With PBEsol, we obtain for CdZn4Se5 (R3m) a V/N of 23.4 Å^3/atom. With PBEsol, we obtain for Zn4SSe3 (Cm) (-1% biaxial strain in the (001) plane) a V/N of 21.3 Å^3/atom. Calculations on ScSbO₄ (C2/m) with PBEsol yield a V/N of 13.7 Å^3/atom. With PET-OMAD-S (machine-learned potential), we obtain for InN (P-6m2) a V/N of 13.1 Å^3/atom. When InN (P63mc) is measured, the volume is 15.39 Å³/atom (diffraction).